Computed values

When IrRh2Re (space group I4/mmm) is calculated with DFT (r2SCAN), the atomic volume is 14 Å3/atom.

We ran DFT (r2SCAN) on CaZnOS (space group P63mc) and found that its atomic volume is 17 Å3/atom.

When LiMg2Ga (space group Fm-3m) is calculated with DFT (r2SCAN), the atomic volume is 18 Å3/atom. In experiments on it, the volume is 17.72 Å³/atom (diffraction).

We ran DFT (r2SCAN) on Al3Ni4Si5 (space group R3m) and found that its atomic volume is 13 Å3/atom.